Computed values

Within PET-OMat-S (machine-learned potential), CuAu-ordered Ga2AsSb in P-4m2 is found to have a cell volume per atom of 26.9 A^3/atom.

Mg2CdZnO4 in R3m was studied in DFT-PBE, where its cell volume per atom equals 10.7 A^3/atom.

Within DFT-PBEsol, Ti3Si3N8 in Pm, monoclinic is found to have a cell volume per atom of 11.8 A^3/atom.

Within DFT (r2SCAN), Sr3Ti2SnO9 in P4/mmm, tetragonal is found to have a cell volume per atom of 12.5 A^3/atom.

β-Y2Si2O7 ([001] axis strained uniaxially by +2%) was studied in DFT-PBEsol, where its cell volume per atom equals 13.0 A^3/atom. When unstrained Y2Si2O7 (C2/m) is measured, the volume is 12.91 Å³/atom (100 K, diffraction).

Within PET-OMAD-S (machine-learned potential), Ge2HfSiN4O2 in P1, triclinic ([010] axis strained uniaxially by -1%) is found to have a cell volume per atom of 14.6 A^3/atom.

La2ScAlO6 in C2/m was studied in DFT (LDA), where its cell volume per atom equals 11.6 A^3/atom.

Hf5AlSiC3 in R3m, rhombohedral was studied in SevenNet-0 (machine-learned potential), where its cell volume per atom equals 15.6 A^3/atom.

Within PET-OMat-S (machine-learned potential), Nb2S5 in Pbam, orthorhombic (at a pressure of 7.5 GPa) is found to have a cell volume per atom of 20.1 A^3/atom.

Within DFT-PBE, ordered In0.25Ga0.75Sb in R3m, rhombohedral (at a pressure of 2 GPa) is found to have a cell volume per atom of 30.3 A^3/atom.

Within DFT-PBE, NaLuTi2O6 in Amm2 (at 7.5 GPa) is found to have a cell volume per atom of 11.2 A^3/atom.

Within DFT (LDA), CoAg2Cu in R3m, rhombohedral ([0001] axis strained uniaxially by -3%) is found to have a cell volume per atom of 13.3 A^3/atom.